Simulation summary

CaMg₂Bi₂ [P-3m1]; OFR2; lattice constant a: 4.714 Å; unit-cell edge length c: 7.603 Å; vs experimental value: a = 4.724, c = 7.651 Å (173 K, diffraction)